DFT-HSE06 gives the (100) surface of BaAu2GaGe [P4/nmm] (4.6 Å film) a calculated band gap of 0.0 eV.
PBEsol+DMFT predicts that MnCo<sub>5</sub>Ga<sub>6</sub> [Immm] has a calculated band gap of 0.0 eV.
HSEsol gives the (110) surface of Pt2Au [I4/mmm] (4.0 Å film) a calculated band gap of 0.0 eV.
HISS gives V7Mo2 [C2/m] a calculated band gap of 0.0 eV.
DFT-HSE06 gives the (010) surface of NdY<sub>3</sub>S<sub>6</sub> [P2<sub>1</sub>/m] (5.9 Å thick film) (remark: doubtful) a calculated band gap of 2.7 eV.
HSE12 gives the (11-20) surface of LaCuS<sub>2</sub> [P3m1] (10.1 Å thick film) a calculated band gap of 2.8 eV.
Experiment gives Zn3V2O8 (Cmce) a band gap of 2.96 eV (powder, UV-vis absorption edge with integrating sphere). DFT-HSE06 gives Zn<sub>3</sub>V<sub>2</sub>O<sub>8</sub> [R-3m] a calculated band gap of 4.5 eV.
HISS gives the (100) surface of CaRuSn [P4/nmm] (6.8 Å thick film) a calculated band gap of 0.0 eV.
DFT (LDA) predicts that the (100) surface of Rb<sub>2</sub>CuAuCl<sub>6</sub> [I4/mmm] (7.0 Å thick film) has a calculated band gap of 1.2 eV.
HISS predicts that the (001) surface of Hf2CuSi4 [Cmcm] (9.1 Å film) has a calculated band gap of 0.0 eV.
HSE06+D3(BJ) gives Sn<sub>2</sub>SiGeO<sub>6</sub> [C2/m] a calculated band gap of 0.7 eV.
DFT-HSE06 predicts that Ir<sub>2</sub>Cu<sub>3</sub>Al<sub>3</sub> [P3m1] has a calculated band gap of 0.0 eV.